{"formula": "orthorhombic Al8Cu4RhCo3", "sg": "#44", "xc": "DFT (r2SCAN)", "formation enthalpy [eV atom⁻¹]": -0.47}
{"formula": "LiTlZnSe2", "sg": "C2/m", "xc": "PET-MAD-S 1.6 (machine-learned potential)", "formation enthalpy [eV atom⁻¹]": -0.90}
{"formula": "monoclinic CoAgCs2I4Cl2", "sg": "#12", "xc": "SevenNet-l3i5+D3(BJ) (machine-learned potential)", "formation enthalpy [eV atom⁻¹]": -1.05}
{"formula": "monoclinic Al4Fe3", "sg": "#12", "xc": "DFT (r2SCAN)", "remark": "doubtful: it includes the strain energy of another functional's geometry", "formation enthalpy [eV atom⁻¹]": -0.26}
{"formula": "tetragonal Rh3FeSc4", "sg": "#139", "xc": "PET-OMat-S (machine-learned potential)", "formation enthalpy [eV atom⁻¹]": -0.76}
{"formula": "Bi2S2Te", "sg": "R3m", "case": "sheet, 1 layer", "xc": "DFT (LDA)", "remark": "doubtful: it includes the strain energy of another functional's geometry", "formation enthalpy [eV atom⁻¹]": -0.32}
{"formula": "Rb2SnBr2Cl4", "sg": "I4/mmm", "xc": "hybrid DFT (HSE06)", "formation enthalpy [eV atom⁻¹]": -1.51}
{"formula": "monoclinic FeNbScSiGe", "sg": "#8", "xc": "MACE-MPA-0 (machine-learned potential)", "formation enthalpy [eV atom⁻¹]": -0.59}
{"formula": "rhombohedral TaCaN2", "sg": "#166", "xc": "DFT (r2SCAN)", "formation enthalpy [eV atom⁻¹]": -1.43, "measured": "formation enthalpy -643.7 kJ/mol (powder, high-temperature oxide melt drop solution calorimetry)"}
{"formula": "Y3Sc2InN6", "sg": "C2/m", "xc": "DFT (LDA)", "remark": "doubtful: it includes the strain energy of another functional's geometry", "formation enthalpy [eV atom⁻¹]": -1.81}
{"formula": "Sc2HfZr2Co2", "sg": "P1", "xc": "WC", "remark": "doubtful: it includes the strain energy of another functional's geometry", "formation enthalpy [eV atom⁻¹]": -0.23}
{"formula": "hexagonal InHf4MgN2", "sg": "#187", "xc": "DFT-PBEsol", "formation enthalpy [eV atom⁻¹]": -1.03}
{"formula": "triclinic Cd4Si3GeP4As4", "sg": "#1", "xc": "hybrid DFT (HSE06)", "formation enthalpy [eV atom⁻¹]": -0.21}
{"formula": "Ca6PdBi2", "sg": "P-62m", "xc": "DFT (r2SCAN)", "formation enthalpy [eV atom⁻¹]": -0.75}
{"formula": "Y7CoIrTe2", "sg": "Cm", "xc": "MACE-MPA-0 (machine-learned potential)", "formation enthalpy [eV atom⁻¹]": -0.78}
{"formula": "monoclinic ZrHfSe3Te", "sg": "#12", "case": "isolated sheet, 1 layer thick", "xc": "PET-OMat-S+D3(BJ) (machine-learned potential)", "formation enthalpy [eV atom⁻¹]": -1.10}
{"formula": "YSc2Hf3C6", "sg": "C2/m", "xc": "TM", "remark": "doubtful: it includes the strain energy of another functional's geometry", "formation enthalpy [eV atom⁻¹]": -0.64}
{"formula": "cubic Mo2NbTi", "sg": "#225", "xc": "DFT-PBEsol", "formation enthalpy [eV atom⁻¹]": -0.10}
{"formula": "tetragonal Fe4TaHf5", "sg": "#123", "xc": "SOGGA", "remark": "doubtful: it includes the strain energy of another functional's geometry", "formation enthalpy [eV atom⁻¹]": -0.25}
{"formula": "hexagonal Al4MgSr", "sg": "#191", "xc": "PET-MAD-S 1.6 (machine-learned potential)", "formation enthalpy [eV atom⁻¹]": -0.16}
{"formula": "Y6LaSbO12", "sg": "R-3", "xc": "DFT-PBEsol", "formation enthalpy [eV atom⁻¹]": -3.26}
{"formula": "NiZrP2", "sg": "P4/nmm", "xc": "PET-OMat-S (machine-learned potential)", "formation enthalpy [eV atom⁻¹]": -0.97}
{"formula": "orthorhombic Ga3Sr2", "sg": "#43", "xc": "SG4", "remark": "doubtful: it includes the strain energy of another functional's geometry", "formation enthalpy [eV atom⁻¹]": -0.41}
{"formula": "monoclinic CuAu7Ag2", "sg": "#6", "xc": "DFT-PBEsol", "formation enthalpy [eV atom⁻¹]": -0.03}